First-principles data

| crystal | space group | theory | remark | volume [Å³ per atom] | observed |
|---|---|---|---|---|---|
| HfPo | Fm-3m, No. 225 | r²SCAN | - | 27 | HfPo (P63/mmc): volume = 23.95 Å³/atom (diffraction) |
| Mg3ZnW4O16 | C2 | PET-OMAD-S (machine-learned potential) | - | 11 | - |
| GaScMg | P-62m, No. 189 | r²SCAN | - | 20 | - |
| tetragonal Ni2BaP4 | - | PET-OMat-S (machine-learned potential) | - | 18 | - |
| Zr6B2CS3 | C2/m | GGA-PBEsol | - | 16 | - |
| ordered YInSe0.5S2.5 | Cm, No. 8 | PET-MAD-S 1.6+D3(BJ) (machine-learned potential) | - | 26 | - |
| Rh3CoMg4Si2 | Amm2, No. 38 | MACE-MPA-0 (machine-learned potential) | - | 16 | - |
| PtPdCaGe2 | P4/nmm, No. 129 | PET-MAD-S 1.6 (machine-learned potential) | - | 19 | - |
| Ir2LaGeSi | I4mm, No. 107 | r²SCAN | - | 18 | - |
| Ir2Mn3Se8 | C2/m, No. 12 | HSE | not the ground state | 23 | - |
| MoW2 | Cmcm, No. 63 | EAM (force field) | - | 16 | - |
| RhV3 | Pm-3n, No. 223 | GGA-PBEsol | - | 13 | volume = 13.54 Å³/atom (diffraction) |